Calculated properties

| Formula | Symmetry | experiment | Functional | Average volume per atom [Å³ per atom] |
|---|---|---|---|---|
| barium zirconate (BaZrO3) | Imma | BaZrO3 (Pm-3m): volume = 14.73 Å³/atom (diffraction) | DFT-r2SCAN | 15 |
| CoTh2Y3C2 | Pmmm | - | DFT-r2SCAN | 23 |
| Pd3W4S14 | P312 | - | optB86b-vdW | 19 |
| BiYTe6 | Amm2 | - | r2SCAN+rVV10 | 31 |
| AlFeLiSi | F-43m | - | DFT-r2SCAN | 12 |
| magnesium phosphide (Mg3P2) | P-3m1 | Mg3P2 (Pn-3m): volume = 20.75 Å³/atom (diffraction) | DFT-r2SCAN | 19 |
| Pb4Na3KO6 | R3 | - | DFT-r2SCAN | 20 |
| gold(III) fluoride (AuF3) | P212121 | - | r2SCAN+rVV10 | 14 |
| LiBe2AlC2 | R3m | - | DFT-r2SCAN | 8 |
| lutetium oxybromide (LuOBr) | Pmmn | LuOBr (P4/nmm): volume = 19.73 Å³/atom (293 K, diffraction) | r2SCAN+D4 | 23 |
| Ni2La2Cl | C2/m | - | DFT-r2SCAN | 24 |
| Ba5O6 | Cm | - | DFT-r2SCAN | 20 |
| Ca2K2NF3 | R-3m | - | DFT-r2SCAN | 17 |
| aluminum antimonate (AlSbO4) | P21212 | - | DFT-HSE06 | 10 |
| LiGeAsTe | Pca21 | - | DFT-r2SCAN | 26 |
| CsYSe2O6 | Pa-3 | volume = 17.10 Å³/atom (298 K, diffraction) | DFT-r2SCAN | 17 |
| Ti2CO2 | R-3m | - | vdW-DF3-opt2 | 11 |
| SrTiO3 | R3m | SrTiO3 (Pm-3m): volume = 11.91 Å³/atom (diffraction) | DFT-r2SCAN | 12 |
| Ta2CdBi2O9 | I4/mmm | - | DFT-r2SCAN | 13 |
| ThBiPo | P4/nmm | - | r2SCAN+rVV10 | 33 |
| NbNaO2F2 | Pc | - | r2SCAN+rVV10 | 13 |
| SnCuZr | P63mc | - | DFT-r2SCAN | 19 |
| 1T-zirconium disulfide | P-3m1 | - | r2SCAN+D4 | 23 |
| ZrLu2Sb2 | P4/nmm | - | r2SCAN+rVV10 | 26 |
| Pt3Sb | I4/mmm | - | DFT-r2SCAN | 17 |
| Sn2KAs2 | R-3m | - | DFT-r2SCAN | 29 |
| ordered Sr0.5Ca0.5S | R-3m | - | DFT-HSE06 | 25 |
| RhTlTe2 | P-3m1 | - | r2SCAN+rVV10 | 27 |
| Rb2GeIBr3 | Cm | - | r2SCAN+rVV10 | 37 |
| BiTa7 | Pm-3 | - | DFT-r2SCAN | 19 |
| AgPdKAs2 | Cmcm | - | r2SCAN+rVV10 | 22 |
| L12 Ga3Lu | - | volume = 18.11 Å³/atom (diffraction) | DFT-r2SCAN | 18 |